Li3BiBrCl5 in P1; PBEsol; atomic volume: 23.1 Å³/atom
Rh2BeGe in Fm-3m; r2SCAN; electrical resistivity due to phonon scattering at 300 K in the direction of highest conductivity, calculated with r²SCAN: 14.20 micro-ohm cm; maximum-to-minimum directional resistivity ratio from the r²SCAN functional: 1; resistivity due to phonon scattering at 77 K, calculated with Ziman's formula: 2.31 micro-ohm cm; temperature coefficient of resistivity (TCR) due to electron-phonon scattering at 300 K, calculated with r2SCAN: 0.367 % per K; τ_Drude (300 K, r2SCAN): 12.9 fs; r2SCAN plasma frequency: 5.17 eV
ThC4 in C2/m; r2SCAN; formation energy per atom: -0.14 eV per atom
boron(III) chloride (BCl3) in P63/m; r2SCAN; atomic volume: 27.8 Å³/atom [observed: volume = 26.21 Å³/atom (diffraction)]
NiCo3O6 in R3; r²SCAN+U; atomic volume: 8.7 Å³/atom
P3N3Cl6 in R32; r²SCAN+D4; atomic volume: 27.1 Å³/atom [observed: P3N3Cl6 (Pnma): volume = 22.48 Å³/atom (120 K, diffraction)]
Cs2RbBiCl6 in R-3; HSE06; computed minimum direct band gap: 5.02 eV
CaYPd4Au2 in P4/mmm; r2SCAN; energy relative to competing phases: -1 meV atom⁻¹; density of states at the Fermi level: 0.17 per eV per atom